Simulation summary

DFT (PBEsol) run on platinum (Pt) finished: volume = 15.1 Å³ per atom [expt.: volume = 15.08 Å³/atom (diffraction)]